Simulation summary

compound	space group	system	expt.	theory	remark	result
delafossite CuAlO2	R-3m	-	hole mass = 0.6 m_e (delafossite 3R, single crystal, in the basal plane, 300 K, ARPES)	vdW-DF-cx	doubtful	hole mass (harmonic mean over directions) 1.452 m_e
ilmenite-type MgGeO3	R-3	-	-	PBEsol	-	hole mass (harmonic mean over directions) 1.960 m_e; shear modulus (Hill average) 99.77 GPa; Young's modulus (Hill average) 252.2 GPa; elastic constant C11 357.1 GPa; elastic constant C12 138.1 GPa
ScGaAlN₃	I4mm, #107	under +1.5% shear between [110] and [001]	-	PBEsol	-	hole mass (harmonic mean over directions) 0.312 m_e; energy relative to the unstrained cell 1.338 meV/atom; shear stress 2.925 GPa
GaB₂As₂Sb	I4̄m2, #119	-	-	r²SCAN	-	hole mass (harmonic mean over directions) 0.173 m_e
dolomite CaMgC₂O₆	R3̄, #148	-3% equibiaxial strain in (0001)	-	r²SCAN	doubtful	hole mass (harmonic mean over directions) 3.588 m_e
rutile tin(IV) oxide	-	-0.75% equibiaxial strain in (001)	-	TPSS	-	hole mass (harmonic mean over directions) 1.392 m_e; energy relative to the unstrained cell 1.388 meV/atom; mean in-plane stress, positive in tension -2.221 GPa
wurtzite cadmium(II) telluride	-	-	CdTe (F-43m): hole mass = 0.63 m_e	PBEsol	-	hole mass (harmonic mean over directions) 0.164 m_e
cubic boron monoarsenide	-	under 5 GPa pressure	-	GFN1-xTB (tight binding)	-	hole mass (harmonic mean over directions) 0.203 m_e